Simulation summary

r²SCAN+rVV10 predicts that bismuth pentafluoride (C2/c, no. 15) has a volume of 14 Å³/atom. Experiment gives BiF5 (I4/m) a volume of 15.26 Å³/atom (diffraction).

r2SCAN gives AlRu₅Ta₄ (P4/mmm, no. 123) a states at the Fermi level per eV per atom of its element (Ta 5d) of 0.72, a states at the Fermi level per eV per atom of its element (Ru 4d) of 0.53 and a states at the Fermi level per eV per atom of its element (Al 3p) of 0.084.

r2SCAN predicts that OsCd₃Na₃O₈ (R3̄m, no. 166) has a plasma frequency of 1.14 eV, a rms Fermi velocity of 1.41 ×10⁵ m/s, a resistivity times mean free path of 57.1 ×10⁻¹⁶ Ω m², a lowest plasma frequency of 0.42 eV, a highest plasma frequency of 1.36 eV and a resistivity times mean free path along best axis of 40.6 ×10⁻¹⁶ Ω m².

r2SCAN gives ZnAgLaCa (F4̄3m, no. 216) an energy of formation of -0.3 eV/atom.